DFT results

Q: What does HSE give for Sc2SbAsO8 (No. 2)?
A: The strong-absorption onset (α = 10 μm⁻¹) is 5.361 eV, the reflectance at 589 nm is 11.07 %, the n at 589 nm is 1.997, the 589 nm extinction coefficient is 0.000, the n at 193 nm is 2.436 and the 193 nm extinction coefficient is 0.514.

Task: estimate the HSE result for a (11-20)-oriented surface of ZnNiLa2O6 (No. 148) (t_film = 5.5 Å).
Answer: theoretical E_g^dir 1.594 eV

Q: What does r²SCAN+D3(BJ) give for a (110)-oriented surface of AgPtLa2Mg4 (No. 38) (t_film = 5.8 Å)?
A: The density of states within about 0.2 eV of the Fermi energy is 0.750 states/eV per atom.

Task: estimate the MACE-MPA-0 (machine-learned potential) result for a potassium atom occupying a barium lattice site in CuBaGe3 (No. 107) (1 of 5 replaced).
Answer: ΔE_sub 1.35 eV

Q: What does HSE give for a neutral vacant molybdenum site (site 1 of 2) in Mo2W3NbC3 (No. 156) (relative to the pure elements, supercell of 36 atoms) (remark: doubtful: it includes the strain energy of another functional's geometry)?
A: The E_form is 4.06 eV.

Q: What does HSE give for CoHf3 (No. 63)?
A: The density of states within about 0.4 eV of the Fermi energy is 0.873 states/eV per atom.

Task: estimate the TASK result for a (001)-oriented surface of NbAl2KO6 (No. 15) (t_film = 8.5 Å).
Answer: theoretical E_g^dir 4.115 eV

Q: What does r²SCAN+rVV10 give for Bi substituting for Se in Ag2CdSnSe4 (I-42m) (1 in 20) (remark: doubtful: the moment doesn't fit the electron count, so bands are partly filled on this k-mesh)?
A: The net magnetic moment of the simulation cell (spin only) is 0.750 μ_B and the maximum local spin moment is 0.240 μ_B.

Q: What does GGA-PBEsol give for a neutral vacant oxygen site (site 2 of 3) in NiSe2O5 (No. 15) (supercell size: 32 atoms) (remark: doubtful: the cell isn't fully relaxed)?
A: The net magnetic moment of the simulation cell (spin only) is 0.000 μ_B and the maximum local spin moment is 1.542 μ_B.

Q: What does PET-MAD-S 1.6 (machine-learned potential) give for Zn2PAt (No. 122)?
A: The lowest zone-centre optic mode frequency (negative when imaginary) is 45.31 cm-1.

Task: estimate the GGA-PBEsol result for a (100)-oriented surface of Co3Fe (No. 139) (t_film = 3.5 Å).
Answer: theoretical VBM–CBM gap 0.00 eV

Experimentally, Au3Pd (alloy, Fm-3m) has a formation enthalpy of -32 kJ/mol (298 K, direct reaction calorimetry).
Q: What does HSE give for Au3Pd (No. 194) (remark: doubtful: it includes the strain energy of another functional's geometry)?
A: The E_form is -0.10 eV atom⁻¹.

Task: estimate the LDA result for a (110)-oriented surface of Ti3GeC (No. 63) (t_film = 6.0 Å) (remark: doubtful: it includes the strain energy of another functional's geometry).
Answer: specific surface energy 2.83 J m-2

Q: What does r²SCAN give for a neutral zinc-on-scandium antisite defect in B2 ZnSc (supercell size: 32 atoms)?
A: The mean outward displacement of first-shell atoms from the defect site is -0.058 Å and the greatest distance moved by any host atom is 0.068 Å.

Q: What does optB86b-vdW give for a hafnium atom occupying a niobium lattice site in VNbF6 (No. 225) (1 of 4 replaced) (remark: not the ground state; doubtful: it includes the strain energy of another functional's geometry)?
A: The ΔE_sub is -4.13 eV.

Task: estimate the HSE result for Sn substituting for Al in Ca2MnAlO5 (Cm) (1 in 4).
Answer: net magnetic moment of the simulation cell (spin only) 17 μ_B and maximum local spin moment 3.733 μ_B